Computed values

Crystal & Space group & System & Functional & Remark & Result & experiment \\
\hline
TiSiC2 & P3m1 & at 6 GPa & DFT (r2SCAN) & - & relative volume change -3.062 % & - \\
Ni2SiO4 & Fd-3m & -1.6% biaxial strain in the (110) plane & SevenNet-0 (machine-learned potential) & without LO-TO splitting & ω_max(Γ) 797 cm-1 & unstrained Ni2SiO4 (Fd-3m): highest zone-centre phonon = 848 cm⁻¹ (Raman) \\
Ti2PtNiAl2 & P-6m2 & - & DFT (PBEsol) & - & frequency of the lowest Γ-point optical mode (negative values denote imaginary frequencies) 59.52 cm-1 & - \\
AcAlF6 & R-3m & at 8 GPa & DFT (PBEsol) & - & calculated minimum vertical band gap 7.904 eV & - \\
AgGaTe2 & I-42d & +1.5% biaxial strain in the (110) plane & hybrid DFT (HSE06) & without LO-TO splitting & ω_max(Γ) 200 cm-1 & - \\
Ag2Bi2SeSF4 & Amm2 & - & DFT (LDA) & doubtful: it relaxed to a cell whose proportions differ from the given one's by over 8% & E_f -1.3 eV atom⁻¹ & - \\
Ga2STe2 & Imm2 & at 4 GPa & DFT (r2SCAN) & - & frequency of the lowest Γ-point optical mode (negative values denote imaginary frequencies) 63.93 cm-1; average high-frequency dielectric constant 8.594; polarization-averaged long-wavelength refractive index 2.932 & - \\
MnFeZn4 & P4/mmm & - & DFT (PBEsol) & - & net magnetic moment μ 0.8 Bohr magnetons per atom & - \\
Ti2MoS5Se & Cm & - & DFT (r2SCAN) & doubtful: it includes the strain energy of another functional's geometry & E_f -1.1 eV atom⁻¹ & - \\
In2Al5P4As3 & R3m & - & DFT (PBEsol) & - & E_f -0.4 eV atom⁻¹ & - \\
GaAlB2P4 & Pm & (100) plane strained biaxially by -1.6% & DFT (r2SCAN) & - & calculated minimum vertical band gap 0.739 eV & - \\
InGaB2N4 & Amm2 & +1.2% [010] uniaxial strain & DFT (PBEsol) & - & frequency of the lowest Γ-point optical mode (negative values denote imaginary frequencies) 120.5 cm-1; average high-frequency dielectric constant 6.412; polarization-averaged long-wavelength refractive index 2.532 & - \\
Sc2InC & R-3m & - & SevenNet-0 (machine-learned potential) & - & E_f -0.6 eV atom⁻¹ & - \\
CsH2N & P21/m & - & HSEsol & - & calculated minimum vertical band gap 3.202 eV & - \\
Pd3Au & I4/mmm & - & DFT (r2SCAN) & - & frequency of the lowest Γ-point optical mode (negative values denote imaginary frequencies) 120.2 cm-1 & - \\
δ-Al3Ni2 & P-3m1 & -2% [11-20] uniaxial strain & DFT (LDA) & - & D(E) averaged from about 0.2 eV below to about 0.2 eV above E_F 0.258 states/eV per atom; strain-induced change in total energy 3.788 meV/atom; tension-positive uniaxial stress -4.656 GPa & - \\